Simulation summary

6H-ZnS in P63mc (+2% biaxial strain in the (10-10) plane) was studied in PET-OMat-S (machine-learned potential), where its average volume per atom equals 20.7 Å³ per atom. Experimentally, unstrained ZnS (4-layer polytype, P63mc) has a volume of 19.81 Å³/atom (diffraction).

Within r2SCAN+D3(BJ), ScSiS3 in P-31m, trigonal is found to have a c33 of 34.55 GPa, a c44 of 7.42 GPa and an isotropic Poisson ratio (VRH) of 0.247.

Within HSE06+D3, GeH3Cl in Cmc2_1, orthorhombic is found to have a calculated minimum direct energy gap of 6.283 eV and a harmonic mean of the directional hole effective masses of 1.565 m₀.

Within HSE06 hybrid DFT, Mg2Pb5S5Se2 in R3m, rhombohedral is found to have a calculated minimum direct energy gap of 1.048 eV and a harmonic mean of the directional hole effective masses of 0.191 m₀.

Within LDA (VWN), CrIrTe in Cmcm, orthorhombic (pressure: 4 GPa) is found to have a N(E) within ~0.2 eV of E_F of 0.452 states/eV per atom.

CrRh2Ni9 in P4/mmm was studied in DFT-LDA (remark: doubtful), where its isotropic aggregate V_S equals 3.329 km/s and its Debye characteristic temperature from elastic data equals 503.9 K.

Within vdW-DF-cx, Au3AgIn3Sb2 in C222, orthorhombic is found to have a N(E) within ~0.4 eV of E_F of 0.348 states/eV per atom.

Within BEEF-vdW, MnFe5CoGe in P2/m, monoclinic is found to have a N(E) within ~0.4 eV of E_F of 0.882 states/eV per atom, a degree of spin polarisation around E_F of -8.45 % and a maximum site-projected spin moment of 2.534 μ_B.

Cr4GaTe4Se4 in F-43m was studied in MS1, where its calculated electronic band gap equals 0.00 eV.

CsVCl3 in P63/mmc (+0.5% biaxial strain in the (0001) plane) was studied in vdW-DF2 (remark: doubtful: the run may have ended in a false, metastable or unconverged electronic or spin state), where its maximum site-projected spin moment equals 2.109 μ_B. As measured, unstrained CsVCl3 (CsNiCl3 type, P63/mmc) has an ordered moment of 1.9 μB (single crystal, for V, extrapolated to 0 K).

Within DFT (PBEsol), ZrPdSi3 in P2/m, monoclinic is found to have an average volume per atom of 16.2 Å³ per atom.

Within r2SCAN meta-GGA, Ti5Al2C3 in R-3m (-2% biaxial strain in the (11-20) plane) is found to have a perpendicular strain ε_⊥ along the (11-20) normal of 0.887 %.

Within DFT (PBEsol), wurtzite-stannite Cu2HgGeS4 in Pmn21 is found to have an average volume per atom of 19.6 Å³ per atom. Measurements on Cu2HgGeS4 (I-42m) find a volume of 19.84 Å³/atom (diffraction).

Within SevenNet-0 (machine-learned potential), TiNbF6 in Fm-3m, cubic (remark: without LO-TO splitting) is found to have a highest-frequency Γ mode without LO–TO splitting of 573 cm⁻¹.

ScAgS2O8 in C2/m, monoclinic was studied in DFT (PBEsol), where its average volume per atom equals 14.2 Å³ per atom.

Within r2SCAN meta-GGA, Bi2RuTiO6 in R-3m, rhombohedral (pressure: 6 GPa) is found to have an average volume per atom of 12.3 Å³ per atom.